First-principles data

| Formula | Symmetry | Case | Method | Remark | Total magnetic moment per atom [Bohr magnetons per atom] | measured |
|---|---|---|---|---|---|---|
| CoTiNi2N | P4/mmm | - | PBEsol | doubtful | 0.1 | - |
| pyrochlore Lu2V2O7 | Fd-3m | - | PBEsol+U | - | 0.2 | net moment = 0.176 μB/atom (at 5 K, by magnetisation measurements, on a polycrystal) |
| TaVTi4Ga2 | I4/mmm | biaxial ε_∥ = +1%, (001) plane | r²SCAN | - | 0.3 | - |
| Fe5Ru | Cmmm | - | rev-vdW-DF2 | - | 2.1 | - |
| Sr2Cr3As2O2 | I-4m2 | under 12 GPa pressure | mBEEF | - | 0.3 | - |
| CoPt2Pd | P4/mmm | - | r²SCAN+rVV10 | - | 0.8 | - |
| B2 CoFe | - | biaxial ε_∥ = +1.2%, (110) plane | r²SCAN | - | 2.4 | unstrained CoFe (Pm-3m): saturation moment per atom = 2.42 μB (ordered alloy) |
| cubic BaFeO3 | Pm-3m | - | HISS | - | 0.8 | saturation moment per atom = 0.7 μB (cubic perovskite, powder, in a saturating field, magnetisation) |
| Hf2ZrVN4 | Pmmm | in the Hf2ZrTiN4 lattice | r²SCAN | - | 0.3 | - |
| NiAu | P4/nmm | - | WC | - | 0.3 | - |
| Heusler TaCo2Ga | - | biaxial ε_∥ = -1.2%, (001) plane | WC | - | 0.5 | - |
| Mo2Ru3Ni | P-6m2 | - | HSE06 | - | 0.1 | - |
| Cu3NCl2I | Pm | - | r²SCAN | - | 0.1 | - |
| NbCuCo4 | F-43m | - | r²SCAN | - | 0.9 | - |
| Rb2CrF4 | I4/mmm | - | OFR2 | - | 0.6 | - |
| AgCr4NiSe8 | F-43m | - | PBEsol | doubtful | 0.7 | - |